Computed values

We ran r2SCAN+rVV10 on a neutral N vacancy (V_N) in Be₂BaN₂ in I4/mcm and found that its change of the net moment by a vacancy is 0.00 μB. We ran r2SCAN+rVV10 on GaNi₄Y₂Ge₃ in P4mm and found that its energy of formation is -0.70 eV per atom. We ran DFT (r2SCAN) on the (102) surface of Ti5GeSi2 in I4/mcm and found that its work function is 3.98 eV. We ran DFT (r2SCAN) on a neutral N vacancy (V_N) in GaTi₄N₂ in P6₃/mmc and found that its change of the net moment by a vacancy is 0.00 μB. We ran r2SCAN+U+rVV10 on Mg3Cr8SbF48 in P-1 and found that its energy of formation is -2.59 eV per atom. We ran an estimate of Ce³⁺'s light (r2SCAN+U ΔSCF and a learned potential's force constants, scaled to measurement) on BaN₃Cl in P2₁/m and found that its estimated energy of Ce³⁺'s 5d-4f emission is 3.79 eV. When a (010) slab of Ca₇Ge₃N₂ in Cmmm is calculated with DFT (r2SCAN), the surface energy is 0.79 J/m². We ran hybrid DFT (HSE06) on O'3-sodium nickelate in C2/m and found that its largest atomic moment is 0.88 μB, its magnetisation is 0.00 T and its lead of parallel spins over the best other order is -1 meV per magnetic atom. As measured, it has an ordered moment of 1 μB (monoclinic Jahn-Teller distorted layered structure, powder, for Ni, neutron diffraction). When GaY₅Se₄ in I4/m is calculated with DFT (r2SCAN), the computed band gap is 0.00 eV. When In₂CuLiSe₄ in I4̄ is calculated with HSE06+D3, the volume is 24.1 Å³ per atom. When Pd₂W in Immm is calculated with DFT (r2SCAN), the density is 14.81 g/cm³, the energy above competing phases is 44 meV/atom, the cohesive energy is 5.43 eV/atom and the states at Fermi level is 0.55 per eV per atom. When Sr₃Mg₈ScP₈O₃₂ in P3 is calculated with PBE0, the computed band gap is 1.57 eV. When MgSiAsP in I2₁2₁2₁ is calculated with r2SCAN+rVV10, the density-of-states mass of the electrons is 0.35 mₑ, the density-of-states mass of the holes is 0.46 mₑ, the electrons' least distance to the next band, among the states near their edge is 1.06 eV, the electron mass in the lightest direction is 0.34 mₑ, the electron mass in the heaviest direction is 0.38 mₑ and the distance from the electrons' edge to the other spin's is 0.00 eV. When Be₂CaN₂ in P3̄m1 is calculated with DFT (r2SCAN), the computed least direct gap is 3.35 eV. When Al₂₀YGd₁₁O₄₈ in F222 is calculated with DFT (r2SCAN), the energy of formation is -3.52 eV per atom. When the (100) surface of TiZnGa2 in P4/mmm is calculated with DFT (r2SCAN), the surface energy is 1.45 J/m². We ran the study of a defect in HSE06 (with r2SCAN's lattice and size correction) on Cr on the Zn site (Cr_Zn) in ordered ZnTe₀.₅Se₀.₅ in R3m and found that its defect's acceptor level by HSE06, above the valence-band top is 1.24 eV and its defect's deepest level by HSE06, from the nearer band edge is 0.26 eV. When H in an interstitial position (Hᵢ) in HfAg₂Te₃ in C2/m is calculated with the study of a defect in HSE06 (with r2SCAN+rVV10's lattice and size correction), the defect's donor level by HSE06, below the conduction-band bottom is 0.63 eV, the defect's acceptor level by HSE06, above the valence-band top is 0.45 eV and the defect's deepest level by HSE06, from the nearer band edge is 0.45 eV. We ran DFT (r2SCAN) on Hf3BeN in Cmcm and found that its bulk modulus is 159 GPa. We ran RPBE on a (110) slab of ZnCuAgSiTe₄ in I4̄ and found that its adsorption energy of H by RPBE is 0.48 eV. When a (112̄0) slab of ordered Hg₀.₂Cd₀.₈S in R3m is calculated with DFT (r2SCAN) (remark: on (11−20), next to Cd and S), the barrier to splitting adsorbed H2 in r2SCAN is 1.08 eV, the barrier to splitting gaseous H2 in r2SCAN is 1.01 eV, the energy of H2's fragments side by side in r2SCAN is 0.66 eV and the transition-state energy for splitting H2 in r2SCAN is 1.01 eV. We ran derived from a search for surface states (r2SCAN+rVV10) on Al₄CdAs₄Se in R3m (remark: may differ on a face or cut of like energy) and found that its share of the crystal's semilocal gap that the face keeps is 77 %. We ran r2SCAN, against HSE06's band edges on interstitial O in forsterite (Mg2SiO4) in Pnma and found that its defect's donor level, below the conduction-band bottom is 5.64 eV, its defect's acceptor level, above the valence-band top is 3.76 eV and its defect's deepest level, from the nearer band edge is 2.94 eV. We ran HSE06 with spin-orbit coupling where it matters, at 300 K on huntite-type neodymium gallium borate (remark: without spin-orbit coupling) and found that its density-of-states mass of the electrons in HSE06 is 0.60 mₑ.